DFT results

When IrFe [#166] is calculated with r²SCAN, the near-Fermi-level density of states (DOS, window half-width ≈ 0.4 eV) is 0.688 states/eV per atom and the largest atomic spin magnetic moment is 2.901 μB.

When In4PAs2Sb [#6] (-2% uniaxial strain along [010]) is calculated with LDA, the strain energy per atom is 2.778 meV/atom and the uniaxial stress σ (positive in tension) is -1.568 GPa.

We ran MACE-MPA-0 (machine-learned potential) on kyawthuite (BiSbO4) (+1.2% shear strain between [010] and [001]) and found that its strain energy per atom is 0.570 meV/atom and its tangential stress is 1.090 GPa.

We ran PBE+D3(BJ) on MoVS4 [#187] (+1% biaxial strain in the (0001) plane) and found that its cell volume per atom is 17.1 A^3/atom.

We ran PBEsol on TaSiC2 [Pmm2] and found that its cell volume per atom is 11.4 A^3/atom.

We ran PBEsol on LaVN2 [#123] (remark: not the ground state) and found that its calculated density is 6.513 g/cm3, its mean nearest-neighbour (NN) spacing is 2.336 Å, its unit cell dimension a is 3.448 Å, its lattice parameter c is 4.671 Å and its mean V-site bond distance (CN = 6) is 2.404 Å.

We ran vdW-DF-cx on 3R graphite (C) (+1.5% biaxial strain in the (0001) plane) and found that its lowest Γ-point phonon frequency excluding acoustic modes (imaginary reported as negative) is 796.5 cm⁻¹.

We ran PBE on Ti3Pt2CuAl6 [Imm2] (+1% biaxial strain in the (010) plane) and found that its near-Fermi-level density of states (DOS, window half-width ≈ 0.4 eV) is 0.519 states/eV per atom.

We ran LDA on PbZrO3 [#99] and found that its relative energy E_rel (reference: Pm-3m structure) is -29.02 meV/atom.

When WMoSe4 [P-6m2] (-2% biaxial strain in the (0001) plane) is calculated with LDA, the computed minimum direct energy gap is 1.477 eV. In experiments on unstrained WMoSe4 (alloy, P63/mmc), the smallest direct gap is 1.56 eV (optical absorption at room temperature).

When tetrataenite (FeNi) is calculated with PBEsol, the lowest Γ-point phonon frequency excluding acoustic modes (imaginary reported as negative) is 213.1 cm⁻¹.

When Sn3As4 [#215] is calculated with PBE, the computed electronic band gap is 0.38 eV.

We ran PBEsol on Hf3TaC4 [#221] and found that its cell volume per atom is 11.8 A^3/atom.

We ran LAK on Ni3PdInBi [#156] and found that its near-Fermi-level density of states (DOS, window half-width ≈ 0.2 eV) is 0.563 states/eV per atom.

We ran MACE-MPA-0 (machine-learned potential) on CsMn2B2 [#139] and found that its stiffness matrix element C44 is 11.98 GPa, its VRH Poisson's ratio is 0.230, its polycrystalline P-wave velocity is 4.023 km/s, its polycrystalline transverse sound velocity is 2.383 km/s and its Debye temperature (elastic) is 293.6 K.

We ran r²SCAN on DyPtBi [F-43m] (remark: doubtful: the result may have an error that comes from the set-up or the analysis) and found that its near-Fermi-level density of states (DOS, window half-width ≈ 0.2 eV) is 2.547 states/eV per atom, its mean magnitude of the group velocity on the Fermi surface is 0.508 10⁵ m/s and its spin polarization around the Fermi energy is -93.97 %.

We ran PBE+D3(BJ) on GaS [#187] (+1.5% biaxial strain in the (0001) plane) and found that its computed electronic band gap is 1.26 eV. In the lab, unstrained GaS (layered hexagonal, P63/mmc) shows a band gap of 2.52 eV (photoconductivity spectroscopy).

When an ultrathin sheet of PbSnO2 (+1.6% biaxial strain in its plane) is calculated with WC, the EA is 1.92 eV.

We ran PBEsol on LaHfCoAu [Amm2] and found that its heat of formation is -0.27 eV/atom.

We ran r²SCAN on NaNiO2 [#194] and found that its near-Fermi-level density of states (DOS, window half-width ≈ 0.2 eV) is 0.409 states/eV per atom, its spin polarization around the Fermi energy is 100 % and its largest atomic spin magnetic moment is 0.925 μB. Experimentally, NaNiO2 (monoclinic Jahn-Teller distorted layered structure, C2/m) has an ordered moment of 1 μB (powder, for Ni, neutron diffraction).

We ran PBEsol on ScVMo2 [#10] (-1.5% biaxial strain in the (010) plane) and found that its near-Fermi-level density of states (DOS, window half-width ≈ 0.2 eV) is 1.037 states/eV per atom, its mean magnitude of the group velocity on the Fermi surface is 3.771 10⁵ m/s, its strain energy per atom is 4.692 meV/atom and its average of the two in-plane principal stresses (tension taken as positive) is -2.929 GPa.

We ran PBEsol on Ti2InC MAX phase and found that its unit cell dimension a is 3.108 Å, its lattice parameter c is 14.03 Å, its calculated density is 6.296 g/cm3, its mean nearest-neighbour (NN) spacing is 2.330 Å, its smallest first-neighbour distance of carbon is 2.107 Å and its maximum distance from C to its first-shell neighbors is 2.107 Å. Measurements on it find a = 3.13, c = 14.06 Å (MAX phase) and a density of 6.19 g/cm³ (X-ray diffraction).

We ran PET-OMat-S (machine-learned potential) on rutile VO2 (-1% uniaxial strain along [100]) and found that its cell volume per atom is 10.3 A^3/atom. Experiment gives unstrained VO2 (P42/mnm) a volume of 9.77 Å³/atom (diffraction).

When Fe5Co3 [#12] (-2.4% biaxial strain in the (001) plane) is calculated with MEAM (force field), the strain energy per atom is 14.81 meV/atom and the average of the two in-plane principal stresses (tension taken as positive) is -8.772 GPa.